A neutral vacant selenium site in Ti2S3Se (P3m1, No. 156) (simulation box of 24 atoms) was studied in PBE+D3(BJ) (remark: doubtful), where its N(E) within ~0.4 eV of EF equals 0.419 states/eV per atom.
Within DFT (PBE), a neutral antimony self-interstitial in GaIn4Sb5 (R3m, No. 160) (simulation box of 30 atoms) is found to have a N(E) within ~0.4 eV of EF of 0.106 states/eV per atom.
Measurements on ZrN (Fm-3m) find a plasma energy of 8.08 eV (film, Drude-Lorentz fit to a published dielectric function). Within DFT (PBE), ZrN (Immm) is found to have a N(E) within ~0.4 eV of EF of 0.335 states/eV per atom, a free-carrier plasma energy averaged over all directions of 8.684 eV and a ρ0λ averaged over transport directions of 6.741 10⁻¹⁶ Ω m².
Within AM05, Zr4CN3 (Pm-3m, No. 221) is found to have a N(E) within ~0.4 eV of EF of 0.282 states/eV per atom and a ΔE_mix vs. Fm-3m ZrN and Fm-3m ZrC of -34.13 meV atom⁻¹.
Within DFT (PBEsol), Hg2Cs (Fd-3m, No. 227) (remark: doubtful) is found to have a N(E) within ~0.4 eV of EF of 0.565 states/eV per atom.
Within DFT-LDA, a substitutional tin impurity at the arsenic site in NbTaAsP (Imm2, No. 44) (x_Sn = 20%) is found to have a N(E) within ~0.4 eV of EF of 0.320 states/eV per atom.
Within DFT (PBE), a neutral Cu vacancy (site 1 of 6) in Cu6SeS5 (P3m1) (36-atom cell) is found to have a N(E) within ~0.4 eV of EF of 0.367 states/eV per atom.
Within DFT (PBE), MoNbTiSi6 (P2, No. 3) is found to have a N(E) within ~0.4 eV of EF of 0.324 states/eV per atom.
Within DFT (PBEsol), a substitutional indium impurity at the tin site in a sheet of SnO (tin monoxide) (x_In = 12.5%) (remark: doubtful) is found to have a N(E) within ~0.4 eV of EF of 0.184 states/eV per atom.
Within DFT-LDA, ScZr2CN2 (P3m1) is found to have a N(E) within ~0.4 eV of EF of 0.198 states/eV per atom.
Within BLYP, Pt6Si2Ge (P-6, No. 174) is found to have a N(E) within ~0.4 eV of EF of 0.214 states/eV per atom.
Au2Na (Fd-3m) was studied in DFT-LDA, where its N(E) within ~0.4 eV of EF equals 0.246 states/eV per atom.
AgCo (P-6m2, No. 187) was studied in SCAN, where its N(E) within ~0.4 eV of EF equals 0.544 states/eV per atom, its degree of spin polarisation around EF equals -51.75 % and its maximum local spin moment equals 1.926 μ_B.
Al substituting for Si in Ni4GeSi (Pmn21) (1 in 4) was studied in DFT (PBEsol), where its N(E) within ~0.4 eV of EF equals 0.444 states/eV per atom.
Within GFN1-xTB (tight binding), Ge7C (P-3m1, No. 164) is found to have a N(E) within ~0.4 eV of EF of 0.155 states/eV per atom, an elastic modulus C11 of 94.36 GPa, an elastic modulus C12 of 113.6 GPa, an elastic modulus C13 of 54.97 GPa, an elastic modulus C33 of 158.1 GPa and an elastic modulus C44 of 25.17 GPa.
A substitutional antimony impurity at the germanium site (site 3 of 5) in Sn3Si3CGe5 (P3m1, No. 156) (1 in every 15 substituted) was studied in DFT (PBEsol), where its N(E) within ~0.4 eV of EF equals 0.178 states/eV per atom.
Within DFT (PBE), Al5Mo (R-3c, No. 167) is found to have a N(E) within ~0.4 eV of EF of 0.255 states/eV per atom.
A neutral hydrogen interstitial in Zn2SrSb2 (P-3m1, No. 164) (simulation box of 30 atoms) was studied in WC, where its N(E) within ~0.4 eV of EF equals 0.103 states/eV per atom.
Within DFT (PBEsol), NiPtFe (P3m1, No. 156) is found to have a N(E) within ~0.4 eV of EF of 0.965 states/eV per atom, a degree of spin polarisation around EF of -50.07 % and a maximum local spin moment of 2.776 μ_B.
A neutral vacant sulfur site (site 3 of 3) in Sn2S3Te (P3m1, No. 156) (simulation box of 24 atoms) was studied in PBE+D3(BJ), where its N(E) within ~0.4 eV of EF equals 0.273 states/eV per atom.
Within DFT (PBEsol), a substitutional aluminum impurity at the silicon site (next to 4 C) in Ge2SiC (P3m1, No. 156) (1 in every 8 substituted) is found to have a N(E) within ~0.4 eV of EF of 0.146 states/eV per atom.
A neutral V vacancy in Ti3V2Si3 (P63/mcm) (32-atom cell) was studied in DFT-LDA, where its N(E) within ~0.4 eV of EF equals 0.665 states/eV per atom.
ReMoS2Te2 (Imm2, No. 44) was studied in TPSS, where its N(E) within ~0.4 eV of EF equals 0.420 states/eV per atom.
Within r2SCAN meta-GGA, WMoN2 (P3m1) is found to have a N(E) within ~0.4 eV of EF of 0.358 states/eV per atom.
Within DFT-LDA, Ti2SSe3 (P3m1, No. 156) is found to have a N(E) within ~0.4 eV of EF of 0.317 states/eV per atom.
Within PBE+D3(BJ), As substituting for Ge (next to 1 Ge and 3 Sn) in SnGe3 (R3m) (1 in 21) (remark: doubtful) is found to have a N(E) within ~0.4 eV of EF of 0.138 states/eV per atom.
A substitutional indium impurity at the tin site in SnTaSe4 (P2/m, No. 10) (1 in every 4 substituted) was studied in rev-vdW-DF2, where its N(E) within ~0.4 eV of EF equals 0.344 states/eV per atom.
Ga4N3As (Amm2, No. 38) was studied in DFT (PBE), where its N(E) within ~0.4 eV of EF equals 0.076 states/eV per atom.
A substitutional oxygen impurity at the nitrogen site (next to 2 Hf and 4 Sc) in Sc3HfN4 (Pm-3m, No. 221) (1 in every 16 substituted) was studied in DFT (PBE), where its N(E) within ~0.4 eV of EF equals 0.158 states/eV per atom.
Within revPBE+D3(BJ), a substitutional boron impurity at the carbon site (site 3 of 3) in GeSi8C3 (P3m1, No. 156) (1 in every 9 substituted) is found to have a N(E) within ~0.4 eV of EF of 0.155 states/eV per atom.
Within optB88-vdW, a neutral H interstitial in Ni3Al5 (P4/mmm) (32-atom cell) is found to have a N(E) within ~0.4 eV of EF of 0.333 states/eV per atom.
Within DFT (PBE), a substitutional platinum impurity at the copper site (next to 4 Al and 4 Cu) in D03 AlCu3 (Fm-3m, No. 225) (1 in every 24 substituted) (remark: doubtful: the k-mesh, or the interpolation on it, may be too coarse) is found to have a N(E) within ~0.4 eV of EF of 0.263 states/eV per atom.